Simulation summary

DFT-r2SCAN run on tetragonal CdZn3O4 (space group No. 123) finished: volume per atom = 10.7 Å³/atom
DFT (LDA) run on cubic La2CdS4 (space group No. 227), at 1.5 GPa finished: volume per atom = 26.7 Å³/atom
PBE+U run on orthorhombic GdPd2Ga (space group No. 62) finished: volume per atom = 19.0 Å³/atom
DFT-PBEsol run on orthorhombic AgAlO2 (silver aluminate) (space group No. 33), +1.2% biaxial strain in the (010) plane finished: volume per atom = 12.7 Å³/atom; vs experiment: unstrained AgAlO2 (Pna21): volume 12.73 Å³/atom (diffraction)
DFT-PBEsol run on orthorhombic SnGe7 (space group No. 38), -1% uniaxial strain along [100] finished: volume per atom = 24.3 Å³/atom
PET-OMat-S (machine-learned potential) run on rhombohedral TaAl5 (space group No. 167) finished: volume per atom = 16.4 Å³/atom
DFT-PBEsol run on rhombohedral Ga5NP2As2 (space group No. 160) finished: volume per atom = 19.3 Å³/atom
PET-MAD-S 1.6 (machine-learned potential) run on Al2PAs (space group R3m) finished: volume per atom = 21.7 Å³/atom
SevenNet-0 (machine-learned potential) run on tetragonal LiFeHfO4 (space group No. 119) finished: volume per atom = 11.7 Å³/atom
PET-OMat-S+D3(BJ) (machine-learned potential) run on monoclinic Sn4S7Se (space group No. 8), -2% uniaxial strain along [001] finished: volume per atom = 23.0 Å³/atom
DFT-PBEsol run on Ga2AlP3 (space group I-4m2) finished: volume per atom = 20.2 Å³/atom
rev-vdW-DF2 run on Sn2PI (space group Pmc21), -1.5% biaxial strain in the (100) plane finished: volume per atom = 30.6 Å³/atom
DFT-PBE run on Ba2SrTi3O9 (space group Cmmm), +2.4% uniaxial strain along [100] finished: volume per atom = 12.9 Å³/atom
PBE+U run on orthorhombic RbAgMnO3 (space group No. 33) finished: volume per atom = 17.0 Å³/atom
DFT-r2SCAN run on monoclinic Ge2BiSbTe5 (space group No. 8) finished: volume per atom = 32.8 Å³/atom
rSCAN run on HgSiNP (space group P3m1), -1.5% uniaxial strain along [11-20] finished: volume per atom = 17.1 Å³/atom
PBE+D3(BJ) run on 2H-tungsten diselenide (space group No. 194) finished: volume per atom = 19.9 Å³/atom; vs experiment: volume 20.26 Å³/atom (diffraction)
PET-OMat-S (machine-learned potential) run on 15R-zinc sulfide finished: volume per atom = 20.2 Å³/atom; vs experiment: volume 19.85 Å³/atom (15-layer polytype, diffraction)
DFT (LDA) run on trigonal LiBSe2 (space group No. 156) finished: volume per atom = 17.2 Å³/atom
rigid-ion Morse (force field) run on olivine magnesium orthosilicate, +1.6% uniaxial strain along [100] finished: volume per atom = 10.7 Å³/atom; vs experiment: unstrained Mg2SiO4 (Pnma): volume 10.37 Å³/atom (295 K, diffraction)
DFT (LDA) run on trigonal SnSiGe2 (space group No. 156), +2% biaxial strain in the (0001) plane finished: volume per atom = 24.6 Å³/atom
vdW-DF-cx run on orthorhombic TiTaCoAl3 (space group No. 38) finished: volume per atom = 14.8 Å³/atom
rSCAN run on cubic gallium nitride finished: volume per atom = 11.7 Å³/atom; vs experiment: GaN (P63mc): volume 11.52 Å³/atom (diffraction)
DFT-r2SCAN run on hexagonal Cs2O (cesium oxide) (space group No. 194) finished: volume per atom = 30.8 Å³/atom; vs experiment: Cs2O (R-3m): volume 33.10 Å³/atom (diffraction)
MACE-MPA-0 (machine-learned potential) run on Ba2ZrSnO6 (space group Fm-3m) finished: volume per atom = 15.0 Å³/atom
AM05 run on δ-tungsten mononitride finished: volume per atom = 10.1 Å³/atom; vs experiment: volume 10.23 Å³/atom (diffraction)
DFT (LDA) run on KAlRu2O6 (space group Imm2), -1% biaxial strain in the (001) plane finished: volume per atom = 10.3 Å³/atom
MACE-MPA-0 (machine-learned potential) run on trigonal MgZn3S2Se2 (space group No. 156) finished: volume per atom = 22.8 Å³/atom
DFT-PBEsol run on hexagonal Li2CdGe (space group No. 187) finished: volume per atom = 18.3 Å³/atom
DFT-PBEsol run on rocksalt lanthanum arsenide finished: volume per atom = 28.5 Å³/atom; vs experiment: volume 29.09 Å³/atom (diffraction)
SevenNet-l3i5 (machine-learned potential) run on hexagonal CeAuSn (space group No. 186) finished: volume per atom = 25.4 Å³/atom; vs experiment: volume 24.89 Å³/atom (diffraction)
DFT (LDA) run on monoclinic CoNi3GeSi3 (space group No. 6), +3% biaxial strain in the (010) plane finished: volume per atom = 11.8 Å³/atom